Simulation summary

With DFT-LDA, we obtain for Mn2Ir4GaAl (P4/mmm) a V/N of 13.2 Å^3/atom.
Calculations on Nb4WCr3N4 (Amm2) (+0.5% uniaxial strain along [100]) with HSE06 hybrid DFT yield a V/N of 11.3 Å^3/atom.
Calculations on MnFe8Ni3 (Pmmm) (at 2.5 GPa) with SevenNet-l3i5 (machine-learned potential) yield a V/N of 11.3 Å^3/atom.
Calculations on Sr2CoGe (R3m) with r2SCAN+rVV10 yield a V/N of 30.3 Å^3/atom.
In experiments on HgO (Imm2) at ambient pressure, the volume is 16.13 Å³/atom (diffraction). Calculations on rock-salt HgO (Fm-3m) (at 12 GPa) with MS1 yield a V/N of 13.5 Å^3/atom.
With DFT (PBEsol), we obtain for Pd8Si2Bi (C2/m) a V/N of 15.3 Å^3/atom.
With HSEsol, we obtain for SrZn2O3 (Immm) a V/N of 12.0 Å^3/atom.
With r2SCAN+D3(BJ), we obtain for C4H20Cl6Ir2O6 (P-1) (-3% uniaxial strain along [100]) a V/N of 10.8 Å^3/atom.
Experiment gives unstrained TiGe2 (Fddd) a volume of 15.97 Å³/atom (diffraction). With SevenNet-0 (machine-learned potential), we obtain for C54 TiGe2 (Fddd) (+1% uniaxial strain along [100]) a V/N of 16.2 Å^3/atom.
When HgS (F-43m) is measured, the volume is 25.05 Å³/atom (diffraction). With DFT (PBEsol), we obtain for HgS (P3m1) a V/N of 25.4 Å^3/atom.
Calculations on In3Al4As4Bi3 (R3m) with r2SCAN meta-GGA yield a V/N of 29.1 Å^3/atom.
With rVV10, we obtain for C22H32Te4 (P-1) a V/N of 10.1 Å^3/atom.
Measurements on Ti3Cu4 (I4/mmm) find a volume of 13.86 Å³/atom (diffraction). Calculations on Ti3Cu4 (I4/mmm) with r2SCAN meta-GGA yield a V/N of 13.8 Å^3/atom.
In experiments on unstrained H4MnAs3NS6 (R3), the volume is 17.63 Å³/atom (93 K, diffraction). Calculations on H4MnAs3NS6 (R3) (+2.25% biaxial strain in the (0001) plane) with HSE06 hybrid DFT yield a V/N of 19.4 Å^3/atom.
With PET-MAD-S 1.6 (machine-learned potential), we obtain for Nb8Ru (I4/mmm) a V/N of 17.6 Å^3/atom.
With r2SCAN meta-GGA, we obtain for In4Sn4Bi3Sb (P-43m) (at 2 GPa) a V/N of 31.8 Å^3/atom.
Calculations on Ta3NbO10 (P1) (+1.5% uniaxial strain along [100]) with r2SCAN meta-GGA yield a V/N of 12.1 Å^3/atom.
Calculations on ZnGa2SnO6 (R3) with PET-MAD-S 1.6 (machine-learned potential) yield a V/N of 10.5 Å^3/atom.
With PET-MAD-S 1.6 (machine-learned potential), we obtain for Ta2Au3 (I4/mmm) a V/N of 17.4 Å^3/atom.
With DFT (PBEsol), we obtain for KAlSeTe (P2221) a V/N of 31.6 Å^3/atom.
With r2SCAN+D3(BJ)-ATM, we obtain for C4H6N4O3Se2 (P-1) a V/N of 11.2 Å^3/atom.
With DFT (PBEsol), we obtain for Ag5Sn2 (P-1) (-1.6% biaxial strain in the (010) plane) a V/N of 18.6 Å^3/atom.
Calculations on Mg2Y6N (Fm-3m) (-2.4% biaxial strain in the (001) plane) with MACE-MPA-0 (machine-learned potential) yield a V/N of 26.2 Å^3/atom.
With DFT (PBEsol), we obtain for Sc3Ni2Al (P4/mmm) a V/N of 16.5 Å^3/atom.